First-principles data

Experiment gives FeTeCl7 (P1) a volume of 29.35 Å³/atom (diffraction). FeTeCl7 in P1 was studied in r²SCAN+rVV10, where its cell volume per atom equals 28.0 Å3/atom.
Within DFT (r2SCAN), trigonal AlBBe in P-3m1 is found to have a bulk modulus of 142 GPa.
orthorhombic AlRhSe3 in Pna2_1 was studied in DFT (r2SCAN), where its E_f equals -0.69 eV atom⁻¹.
Within DFT (PBE), hexagonal C12Cu2Li5 in P-6m2 is found to have a bulk modulus of 96 GPa.
Within DFT (PBE), cubic K2O6TaW in Fm-3m is found to have a net magnetic moment μ of 0.00 μB per atom.
rhombohedral CoCuO3 in R-3 was studied in DFT (r2SCAN), where its E_f equals -0.98 eV atom⁻¹.
Within r²SCAN+rVV10, tetragonal CdNa2Se2 in P-4m2 is found to have an E_f of -0.93 eV atom⁻¹.
Ir9Si in P4/m was studied in DFT (r2SCAN), where its E_f equals -0.05 eV atom⁻¹.